Sc$_4$GeSe$_3$ [No. 65] / PET-OMAD-S (machine-learned potential) / mean atomic volume 19.9 A^3/atom
Heusler Co2MnGa [Fm-3m] / DFT (PBEsol) / mean atomic volume 11.3 A^3/atom
ordered TiIn$_{0.5}$Al$_{0.5}$ [No. 123] / DFT (PBEsol) / mean atomic volume 17.1 A^3/atom
ZrAu$_2$ [No. 65] / BEEF-vdW / mean atomic volume 19.3 A^3/atom
HfCr$_4$Zn$_3$ [No. 123] / r2SCAN meta-GGA (remark: not the ground state) / mean atomic volume 15.4 A^3/atom
C$_5$H$_{10}$N$_2$O$_2$ [No. 15] / rVV10 / mean atomic volume 7.3 A^3/atom
Fe$_6$GaSi [No. 187] / PET-OMat-S (machine-learned potential) / mean atomic volume 11.7 A^3/atom
MgGeP2 [I-42d], +1% biaxial strain in the (001) plane / PET-OMat-S (machine-learned potential) / mean atomic volume 22.7 A^3/atom
Y4HfRh5 [P4/mmm], +1.5% uniaxial strain along [001] / r2SCAN meta-GGA / mean atomic volume 19.5 A^3/atom
Ta$_5$WSi$_8$ [No. 38] / r2SCAN meta-GGA / mean atomic volume 14.9 A^3/atom
Co4Fe3Ni [P-4m2] / DFT (PBEsol) / mean atomic volume 10.7 A^3/atom
SrHgGeSe$_4$ [No. 40] / DFT (PBEsol) / mean atomic volume 27.3 A^3/atom [experiment: volume = 27.61 Å³/atom (293 K, diffraction)]
Ni$_2$CuAl$_3$ [No. 156] / r2SCAN+rVV10 / mean atomic volume 12.7 A^3/atom
Ca$_2$PdPt$_5$Al$_4$ [No. 65] / DFT (PBEsol) / mean atomic volume 17.4 A^3/atom
TiNiGe [No. 189], at 10 GPa / PET-OMat-S (machine-learned potential) / mean atomic volume 13.2 A^3/atom
ordered In$_{0.25}$Al$_{0.75}$Sb$_{0.625}$As$_{0.375}$ [No. 156], -1% isotropic strain within the (0001) plane / PET-OMAD-S (machine-learned potential) / mean atomic volume 27.6 A^3/atom